DFT results

Compound	Space group	System	Theory	Result	experiment
Hf2CN	Pmmm	-	r2SCAN meta-GGA	volume 12 Å³ per atom	-
trigonal PbSbAsO$_{6}$	P312, No. 149	biaxial ε$_{∥}$ = +2.4%, (0001) plane	GGA-PBE	calculated band gap 1.5 eV	-
orthorhombic LiLa$_{4}$AuO$_{8}$	Cmmm, No. 65	+4.5% axial strain along [001] at fixed cross-section	GGA-PBEsol	mean electron effective mass 1.17 electron masses	-
orthorhombic Ag$_{2}$CuSn	Pmm2, No. 25	uniaxial strain ε = -0.5% along [001]	PET-OMat-S (machine-learned potential)	volume 18 Å³ per atom	-
β-dimolybdenum nitride	-	biaxial ε$_{∥}$ = +2%, (110) plane	GGA-PBE	density of states within about 0.2 eV of the Fermi level 0.721 states/eV per atom; energy relative to the unstrained cell 13.45 meV/atom; mean in-plane stress, positive in tension 8.927 GPa	-
K2TaNbO6	Pm	-0.75% biaxial strain in the (001) plane	HSE06@PBE	calculated smallest direct gap 4.337 eV	-
orthorhombic CdHgSSe	Pmm2, No. 25	-	DFT-LDA	bulk modulus 60 GPa	-
orthorhombic zirconia (ZrO$_{2}$)	Pca2$_{1}$, No. 29	biaxial ε$_{∥}$ = -2%, (001) plane	r2SCAN meta-GGA	lattice constant a 5.180 Å; lattice constant b 4.974 Å; lattice constant c 5.169 Å; density 6.146 g/cm³; mean distance to the nearest neighbour 2.055 Å; shortest distance from O to its first shell of neighbours 2.022 Å	ZrO2 (Pca21): a = 5.26, b = 5.068, c = 5.077 Å (diffraction, on the paper's own axes); unstrained ZrO2 (monoclinic, P21/c): density = 5.65 g/cm³